How well do first-principles methods describe NaAl(AsO4)F (C2/c)?

Density: calculated: r²SCAN+rVV10 3.95 g/cm³; DFT-HSE06 3.857 g/cm³; DFT-r2SCAN 3.91 g/cm³ | experiment: 3.915 g/cm³ (durangite, monoclinic, calculated from X-ray cell)
Volume: calculated: DFT-HSE06 11.19 Å³/atom; SevenNet-l3i5+D3(BJ) (machine-learned potential) 11.25 Å³/atom; DFT-r2SCAN 11.05 Å³/atom; r²SCAN+rVV10 10.92 Å³/atom; DFT-PBEsol 11.28 Å³/atom | experiment: 10.93 Å³/atom (diffraction)